First-principles data

Calculations on CsRbCd2P2 (P4mm) with DFT (LDA) yield a volume of 27 Å³/atom.
Experimentally, TiPt3 (Pm-3m) at ambient pressure has a volume of 14.80 Å³/atom (diffraction). With MEAM (force field), we obtain for L12 TiPt3 (Pm-3m) (at 4 GPa) a volume of 15 Å³/atom.
Calculations on Li2CdIn (F-43m) with HSE12 yield a volume of 19 Å³/atom.
Calculations on ordered CaSn2Se0.5S2.5 (Cmmm) with DFT (r2SCAN) yield a volume of 25 Å³/atom.
In the lab, Sb (R-3m) shows a volume of 30.21 Å³/atom (299 K, diffraction). Calculations on rhombohedral Sb (R-3m) with HSEsol yield a volume of 30 Å³/atom.
Calculations on RbLiSnCl6 (P312) ((0001) plane strained biaxially by -0.8%) with DFT-PBEsol yield a volume of 29 Å³/atom.
With DFT (r2SCAN), we obtain for CdZnS2 (R3m) (-2.4% uniaxial strain along [0001]) a volume of 22 Å³/atom.
Calculations on PtAl3 (Pm-3m) with TPSS yield a volume of 15 Å³/atom.